First-principles data

compound, space group, case, method, remark, result, observed
Sc2S3, "C2/m, no. 12", "uniaxial [010] strain of -2.25%, laterally clamped", TASK, -, computed band gap 1.85 eV, "unstrained Sc2S3 (Fddd): band gap 2.53 eV (powder, diffuse reflection spectroscopy)"
InAl2PAs2, "I-4m2, no. 119", -, PBEsol, -, hole mass (harmonic mean over directions) 0.202 m_e; shear modulus (Hill average) 35.75 GPa; Young's modulus (Hill average) 91.82 GPa; elastic constant C11 127.6 GPa; elastic constant C12 32.34 GPa, -
ordered Hf0.5Ti0.5S2, "C2/c, no. 15", -, r2SCAN, doubtful: it includes the strain energy of another functional's geometry, formation energy -1.66 eV/atom, -
KMg4P3, "P4/mmm, no. 123", -, PET-MAD-S 1.6+D3(BJ) (machine-learned potential), -, lowest optical phonon at the zone centre (negative if imaginary) 57.16 cm⁻¹, -
lithium niobate-type ZnGeO3, -, [1-100]–[11-20] shear strain: +5.4%, rigid-ion Morse (force field), -, energy relative to the unstrained cell 11.32 meV/atom; shear stress 7.101 GPa, -
ZnTlF3, "Pm-3m, no. 221", -, HSE06+BSE, -, binding energy of the lowest direct exciton 0.470 eV; refractive index at 589 nm with excitons 2.005, -
Na3As, "Pm-3m, no. 221", -, PBEsol, -, formation energy -0.24 eV/atom, Na3As (P63/mmc): formation enthalpy -217.7 kJ/mol
Na2ScO6Br, "R-3, no. 148", -, PBEsol, -, hole mass (harmonic mean over directions) 3.387 m_e; shear modulus (Hill average) 72.75 GPa; Young's modulus (Hill average) 183.6 GPa; elastic constant C11 241.6 GPa; elastic constant C12 80.98 GPa, -
LiAgAl2S4, "I-4, no. 82", in the LiAgAl2Se4 lattice, PET-MAD-S 1.6 (machine-learned potential), -, lowest optical phonon at the zone centre (negative if imaginary) 53.96 cm⁻¹, -
ScBiS3, "R3c, no. 161", "uniaxial [1-100] strain of +1.6%, laterally clamped", HSE06, -, "computed smallest direct gap 2.514 eV; energy relative to the unstrained cell 1.566 meV/atom; uniaxial stress, positive in tension 1.351 GPa", -
RuTe5, Cmmm, at 1.5 GPa, HSE06, -, density of states within about 0.2 eV of the Fermi level 0.405 states/eV per atom, -
CuAgIn2S2Se2, "P1, no. 1", -, MACE-MPA-0 (machine-learned potential), -, volume 25.3 Å³/atom, -